DFT results

| compound | symmetry | system | method | remark | result | measured |
|---|---|---|---|---|---|---|
| rhombohedral Zn3Cr3O8 | R-3m | up-up-down magnetic order | LDA | doubtful: the smearing may have much effect on the result | energy relative to the parallel start 15.28 meV per Cr atom | - |
| triclinic CdZnMg2O4 | P1 | Cm atomic arrangement | HSE | - | median energy of the optical transitions 10.55 eV | - |
| tetragonal Cr2ScGe2 | I4/mmm | (001) biaxial strain, ε = -0.5% | r²SCAN | - | net moment 0.0 μB per atom | - |
| tetragonal Ga2Rh2La | P4/nmm | - | LDA | - | density of states within about 0.2 eV of the Fermi level 0.526 states/eV per atom | - |
| monoclinic Nb2Ru2C3 | C2/m | (010) biaxial strain, ε = +1% | LDA | - | density of states within about 0.2 eV of the Fermi level 0.393 states/eV per atom | - |
| trigonal calcium borophosphate | P3221 | - | r²SCAN | - | density 3.153 g/cm³; mean distance to the nearest neighbour 1.589 Å; lattice constant a 6.625 Å; lattice constant c 6.727 Å; mean distance from the Ca site to its 10 nearest neighbours 2.611 Å | density = 3.15 g/cm³ (trigonal, X-ray density), a = 6.684, c = 6.616 Å (powder X-ray diffraction) |
| rhombohedral Sn4AuNi2 | R-3m | (11-20) biaxial strain, ε = +1.2% | PET-MAD-S 1.6 (machine-learned potential) | - | volume 20 Å³ per atom | - |
| orthorhombic ZnAgSc2 | Pmma | (001) biaxial strain, ε = +0.5% | GGA-PBEsol | - | calculated band gap 0.0 eV | - |
| tetragonal MoSnSe4 | I41md | - | PBEsol+DMFT | - | largest lasting moment of a d shell in the paramagnet 0.625 μB; largest instantaneous moment of a d shell 1.893 μB; mass enhancement of the quasiparticles 1.373 | - |
| cubic InScBr6 | Fm-3m | - | MS2 | doubtful | mean electron mass 0.26 electron masses | - |
| wilkmanite (trinickel tetraselenide) | - | - | HSE | - | calculated band gap 0.0 eV | band gap = 0 eV (metallic, no gap) |
| orthorhombic C2H6Br5SeTa | Cmc21 | at a pressure of 4 GPa | rVV10 | without LO-TO splitting | top optical phonon 3112 cm⁻¹ | - |
| trigonal SnPdHf6 | P3 | - | r²SCAN | - | density 13.03 g/cm³; mean distance to the nearest neighbour 2.808 Å; lattice constant a 7.767 Å; lattice constant c 9.481 Å; mean distance from the Hf site to its first shell of neighbours 3.154 Å | - |
| Co5GaAs | P4/mmm | - | PET-OMat-S (machine-learned potential) | - | bulk modulus 169 GPa | - |
| tetragonal AlFeTi | I4mm | - | SevenNet-l3i5 (machine-learned potential) | doubtful: it relaxed to a cell whose proportions differ from the given one's by over 8% | energy of formation -0.5 eV per atom | - |
| orthorhombic Au2SrGeO4 | I222 | -3% [010] uniaxial strain, lateral dimensions fixed | revPBE0 | - | calculated smallest direct gap 2.777 eV | - |
| wolframite-type gallium tantalate | - | biaxially strained by +2% in the (010) plane, cell otherwise fixed | HSE | - | calculated smallest direct gap 5.218 eV; mean in-plane stress, positive in tension 9.783 GPa | - |
| In2Ga2BAs5 | R3m | - | GFN1-xTB (tight binding) | - | volume 23 Å³ per atom | - |
| triclinic PdO2F2 | P-1 | at a pressure of 2 GPa | evGW0@PBEsol | - | calculated band gap 2.7 eV | - |
| CrGaB2O6 | R-3 | spins 120° spiral | GGA-PBEsol | - | mean distance to the nearest neighbour 1.504 Å | - |
| tetragonal ZrK2F4Br2 | I4/mmm | - | HSE | - | elastic Debye temperature 163.3 K | - |
| orthorhombic Ti7ZrN4 | Amm2 | uniaxial strain ∥ [100]: +2.4% | GGA-PBEsol | - | volume 13 Å³ per atom | - |
| alpha-molybdenum monoboride | - | uniaxial strain ∥ [001]: -4.5% | r²SCAN | - | lattice constant a 3.153 Å; lattice constant c 16.20 Å; density 8.801 g/cm³; mean distance to the nearest neighbour 2.082 Å; shortest distance from Mo to its first shell of neighbours 2.296 Å; longest distance from Mo to its first shell of neighbours 2.382 Å | unstrained MoB (MoB type, I41/amd): a = 3.11 Å; unstrained MoB (tetragonal, I41/amd): density = 8.77 g/cm³ (X-ray density) |
| monoclinic Zn2SrCs2S4 | C2/m | - | GW (G0W0 from PBE) | - | calculated band gap 3.8 eV | - |
| C8O4S2 | Pnnm | on the lattice of C8O4Se2 | r2SCAN+D3(BJ) | - | hole mass (harmonic mean over directions) 1.593 m_e | - |
| trigonal AlInN2 | P-3m1 | - | OFR2 | - | mean electron mass 0.18 electron masses | - |
| monoclinic Pt3Cu3Co2 | Pm | - | GGA-PBEsol | - | net moment 0.5 μB per atom | - |
| triclinic As4TeO7 | P-1 | - | HSE06+D3(BJ) | - | calculated smallest direct gap 2.547 eV | - |
| Al7PAs4Sb2 | R3m | - | BEEF-vdW | - | calculated smallest direct gap 0.555 eV | - |
| tetragonal In2PSb | P-4m2 | - | HSE | - | density of states within about 0.2 eV of the Fermi level 0.340 states/eV per atom; mean Fermi velocity 11.15 10⁵ m/s | - |
| tetragonal Ga3ZnCa | I-4m2 | - | OFR2 | - | energy of formation -0.4 eV per atom | - |
| orthorhombic Al5ReMn2 | Amm2 | - | r²SCAN | - | density of states within about 0.4 eV of the Fermi level 0.463 states/eV per atom; spin polarisation near the Fermi level -7.83 %; largest spin moment on one atom 2.917 μB | - |